DFT results

HfN in P63/mmc was studied in r²SCAN, where its unit-cell edge length a equals 3.171 Å and its c equals 10.69 Å.
InMg2N in R-3m was studied in LDA (remark: doubtful), where its near-Fermi-level density of states (DOS, window half-width ≈ 0.4 eV) equals 0.235 states/eV per atom.
Within DD-r2SCANH, Zn substituting for Mg in chalcopyrite MgSiP2 in I-42d (1 in 8) is found to have a theoretical largest eigenvalue gap in the neighborhood of the Fermi level of 2.227 eV and a theoretical energy gap between occupied and unoccupied states of 2.227 eV. In experiments on undoped MgSiP2 (chalcopyrite, I-42d), the band gap is 2.34 eV (UV-vis-NIR transmittance).
ordered PbS0.25Te0.5Se0.25 in I4/mmm was studied in MACE-MPA-0 (machine-learned potential), where its volume equals 32.3 A^3/atom.
Within SevenNet-l3i5 (machine-learned potential), Se substituting for F (3-fold site) in KH4F5 in I41/a (1 in 20) is found to have a substitution energy of 4.72 eV.
Within PBEsol, the (11-20) surface of HgSbAs in P3m1 (21.8 Å film) is found to have a near-Fermi-level density of states (DOS, window half-width ≈ 0.2 eV) of 0.274 states/eV per atom.
Within PET-MAD-S 1.6 (machine-learned potential), MoMgCa2O6 in Fm-3m is found to have a volume of 11.7 A^3/atom.
Within PBEsol, a Gd-on-Ba substitution (Gd_Ba) in scheelite-type WBaO4 in I4_1/a (25% Gd) (remark: doubtful: the cells may differ in a second way, such as a distortion that only some of them made, so their differences needn't come from the stated change) is found to have a theoretical largest eigenvalue gap in the neighborhood of the Fermi level of 3.850 eV and a theoretical energy gap between occupied and unoccupied states of 0.000 eV.
Within r²SCAN, a neutral vacancy on the Gd sublattice (V_Gd) in Pd2GdO4 in I4_1/a (28-atom cell, from the pure elements) is found to have a defect formation energy of 12.55 eV.
Within r²SCAN, Al12Ti(0 0 1) in Im-3 (11.4 Å film) is found to have a vacuum work function of 4.22 eV.
USSe in Pnma was studied in r²SCAN, where its maximum spin magnetic moment on a single atom equals 1.926 μ_B.
A neutral vacancy on the S sublattice (v_S) (site 1 of 8) in VWTa2S8 in P3m1 (36-atom cell) was studied in rVV10, where its near-Fermi-level density of states (DOS, window half-width ≈ 0.4 eV) equals 0.424 states/eV per atom, its spin polarization around the Fermi energy equals -12.21 %, its total spin moment ms of the cell equals 2.745 μ_B and its maximum spin magnetic moment on a single atom equals 0.844 μ_B.
Within HISS, ordered Mg0.5Cd0.5O(1 0 0) in Pmmn (9.4 Å film) is found to have an ionisation energy of 5.71 eV.
The (11-20) surface of InGa4PSb4 in R3m (6.4 Å film) was studied in r2SCAN+SOC, where its ionisation energy equals 4.93 eV.
σ-Ni2P2O7(0 1 0) in P2_1/c (9.8 Å film) was studied in PBEsol (remark: not the ground state), where its ionisation energy equals 6.45 eV.
MoTiSe4 in Cm was studied in r2SCAN+D3(BJ)-ATM, where its near-Fermi-level density of states (DOS, window half-width ≈ 0.2 eV) equals 0.560 states/eV per atom.